Simulation summary

| compound | symmetry | case | theory | remark | atomic volume [Å3/atom] | observed |
|---|---|---|---|---|---|---|
| Ru2AgGa4 | I4/mmm | - | r²SCAN+SOC | - | 16 | - |
| Sb2SO6 | C2/c | -0.75% biaxial strain in the (010) plane | PET-MAD-S 1.6 (machine-learned potential) | - | 14 | - |
| Sn3Se4Te2 | P-3m1 | +0.8% uniaxial strain along [11-20] | rVV10 | doubtful: it relaxed to a cell whose proportions differ from the given one's by over 8% | 29 | - |
| In2Al2PAs3 | R3m | - | DFT-LDA | - | 24 | - |
| BaMgCdSb2 | F222 | - | HSEsol | - | 30 | - |
| SnSi3 | P-4m2 | at 0.5 GPa | GGA-PBEsol | - | 23 | - |
| Sr2AuCu | Fm-3m | - | GGA-PBEsol | - | 26 | - |
| CaBiAsO6 | P312 | - | DFT-LDA | - | 13 | - |
| Au4Mg3In5 | P-43m | - | HSE | - | 23 | - |
| niobium monosulfide | I41md | - | HSE | - | 15 | NbS (P-6m2): volume 15.55 Å³/atom (diffraction) |
| AgZn3InTe5 | P1 | - | GGA-PBEsol | - | 30 | - |
| NaInTe2 | R-3m | - | GGA-PBEsol | - | 30 | NaInTe2 (I4/mcm): volume 31.53 Å³/atom (diffraction) |